DFT results

Swarts reagent (space group Ama2, No. 40)
functional: BLYP
average volume per atom: 19.5 A^3/atom
observed: volume 16.76 Å³/atom (diffraction)

jacobsite (manganous ferrite)
functional: optB86b-vdW
C33: 204 GPa
C44: 64.4 GPa
C66: 64.4 GPa

Ba3ThSe7 (space group Imm2)
functional: revPBE
a-axis length: 5.923 Å
b-axis lattice constant: 12.723 Å
c lattice constant: 9.733 Å

CaMg2 intermetallic (space group P6_3/mmc, No. 194)
functional: r2SCAN+rVV10
E_f: -0.13 eV per atom
observed: formation enthalpy -40.2 kJ/mol, or -0.139 eV/atom (Laves phase, 298 K, Sn solution calorimetry)

orthorhombic perovskite neodymium gallium oxide
functional: r2SCAN+rVV10
compressional wave velocity vp: 6.44 km s⁻¹
shear wave velocity: 3.48 km s⁻¹
Debye temperature TD: 511 K
observed: Debye temperature 514.2 K (77 K, from elastic constants, ultrasonic elastic constants)

CdI2-type zirconium(IV) selenide
functional: vdW-DF-cx
a-axis length: 3.738 Å
c lattice constant: 6.092 Å
observed: a = 3.771, c = 6.129 Å

fcc palladium
functional: vdW-DF-cx
G_iso: 52.0 GPa
aggregate Young's modulus: 143 GPa
ν_iso: 0.378
C11: 235 GPa
C12: 177 GPa
C13: 177 GPa
observed: shear modulus 43 GPa (polycrystal), Young's modulus 124 GPa (298 K), Poisson's ratio 0.375, C11 227 GPa (fcc, 300 K), C12 176 GPa (cubic, single crystal, 298 K, adiabatic)

KAg2SbS4 (space group I-42m, No. 121)
functional: optB88-vdW
average volume per atom: 25.4 A^3/atom
observed: volume 25.01 Å³/atom (diffraction)

strontium tin selenide (Sr2SnSe5) (space group P2_12_12, No. 18)
functional: PBE
average volume per atom: 28.1 A^3/atom
observed: volume 26.77 Å³/atom (293 K, diffraction)

dimorphite (tetraarsenic trisulfide)
functional: rVV10
C33: 19.6 GPa
C44: 8.9 GPa
C66: 8.1 GPa

aluminium molybdate (space group P2_1/c, No. 14)
functional: PBE+U
calculated min. direct gap: 3.80 eV

thallium mercury sulfide (Tl2Hg3S4) (space group C2/c, No. 15)
functional: HSE06
E_f: -0.29 eV per atom

zinc blende ZnS
functional: revTPSS
K0: 72 GPa
observed: bulk modulus 76.9 GPa (zincblende, experimental value quoted from literature)

thorium oxide telluride (space group P4/nmm, No. 129)
functional: vdW-DF3-opt2
a-axis length: 4.130 Å
c lattice constant: 7.564 Å
observed: a = 4.118, c = 7.549 Å (PbFCl type)

calcite-type iron(III) borate (space group R-3c, No. 167)
functional: PBEsol
remark: without LO-TO splitting
maximum zone-center phonon frequency (no LO-TO splitting): 1185 cm^-1

Rb2CuCl4 (space group Cmce)
functional: BLYP
E_f: -1.43 eV per atom